Simulation summary

Calculations on Bi2TeO6 (Cmce, no. 64) with GW (G0W0@r2SCAN) yield a calculated VBM–CBM gap of 3.2 eV. Calculations on Tl2CaPaS4 (P2/m, no. 10) with HSE06 hybrid DFT yield a calculated VBM–CBM gap of 0.9 eV. Calculations on TaO2 (I4_1/a, no. 88) with HSE06 hybrid DFT yield a calculated VBM–CBM gap of 1.4 eV. When TaO2 (P42/mnm) is measured, the band gap is 0.3 eV (film, spectroscopic ellipsometry). With HSE06 hybrid DFT, we obtain for Fr3OI (P6_3/mmc, no. 194) a calculated VBM–CBM gap of 2.5 eV. With HSE06 hybrid DFT, we obtain for Sr2MnHfO6 (Fm-3m, no. 225) a calculated VBM–CBM gap of 3.5 eV. With r2SCAN+rVV10, we obtain for RhTe5 (Cmmm, no. 65) a calculated VBM–CBM gap of 0.0 eV. Calculations on Na2TlNpBr8 (P2/m, no. 10) with HSE06 hybrid DFT yield a calculated VBM–CBM gap of 0.5 eV. With HSE06 hybrid DFT, we obtain for CaInN (P4/nmm, no. 129) a calculated VBM–CBM gap of 0.0 eV. Calculations on Cs3Pm3PuS8 (R-3m, no. 166) with HSE06 hybrid DFT (remark: 4f levels left out) yield a calculated VBM–CBM gap of 2.1 eV. With HSE06 hybrid DFT, we obtain for Rb2SrCdBr6 (P2_1/c, no. 14) a calculated VBM–CBM gap of 4.7 eV. With HSE06 hybrid DFT, we obtain for Ca4Bi2O (I4/mmm) a calculated VBM–CBM gap of 1.4 eV. Calculations on VNi2Ru (P4/mmm, no. 123) with r2SCAN meta-GGA yield a calculated VBM–CBM gap of 0.0 eV. Calculations on In3PO4 (P6_3, no. 173) with HSE06 hybrid DFT yield a calculated VBM–CBM gap of 1.2 eV. With HSE06 hybrid DFT, we obtain for C15H19CuN3O2 (P-1, no. 2) a calculated VBM–CBM gap of 2.8 eV. With HSE06 hybrid DFT, we obtain for Pa(SO4)3 (P6_3/m, no. 176) a calculated VBM–CBM gap of 0.0 eV. Calculations on Ba2Rh3IrO12 (R3m, no. 160) with HSE06 hybrid DFT yield a calculated VBM–CBM gap of 0.3 eV. Calculations on SrZrO3 (Cmcm, no. 63) with HSE06 hybrid DFT yield a calculated VBM–CBM gap of 5.1 eV. With HSE06 hybrid DFT, we obtain for C23H15BrO (P21) a calculated VBM–CBM gap of 3.1 eV. Calculations on SrAl2Te2Se2 (Cccm, no. 66) with HSE06 hybrid DFT yield a calculated VBM–CBM gap of 2.9 eV. With r2SCAN meta-GGA, we obtain for La2PtZn4Ge3 (P-4m2, no. 115) a calculated VBM–CBM gap of 0.0 eV. Calculations on BiBO3 (P2/c, no. 13) with HSE06 hybrid DFT yield a calculated VBM–CBM gap of 3.8 eV. Calculations on NpZrN2Te (P2_1/m, no. 11) with r2SCAN meta-GGA yield a calculated VBM–CBM gap of 0.7 eV. Calculations on BaCa5As4 (C2/m, no. 12) with r2SCAN+rVV10 yield a calculated VBM–CBM gap of 1.0 eV. Calculations on In4CrCl7 (C2/m) with r2SCAN+U+rVV10 yield a calculated VBM–CBM gap of 0.0 eV. Calculations on ZrTi6Sb6 (P6/mmm, no. 191) with r2SCAN meta-GGA yield a calculated VBM–CBM gap of 0.0 eV. With GW (G0W0@r2SCAN), we obtain for Ge(TeO3)2 (P2_1/c, no. 14) a calculated VBM–CBM gap of 6.2 eV. Calculations on La2Ni3RhSn4 (P-4m2, no. 115) with r2SCAN meta-GGA yield a calculated VBM–CBM gap of 0.0 eV. Calculations on Mg2NiSbO6 (P21/m) with HSE06 hybrid DFT yield a calculated VBM–CBM gap of 1.4 eV. Calculations on AcZnGeH (P3m1, no. 156) with r2SCAN meta-GGA yield a calculated VBM–CBM gap of 0.5 eV. Calculations on alpha-Cr2O3 with GW (G0W0@r2SCAN) yield a calculated VBM–CBM gap of 3.5 eV. Experiment gives Cr2O3 (R-3c) a band gap of 3.5 eV (eskolaite). Calculations on YInBi2 (P4/mmm, no. 123) with HSE06 hybrid DFT yield a calculated VBM–CBM gap of 0.0 eV. Calculations on Ba3O2(AsO4) (Cmc2_1, no. 36) with r2SCAN meta-GGA yield a calculated VBM–CBM gap of 0.6 eV.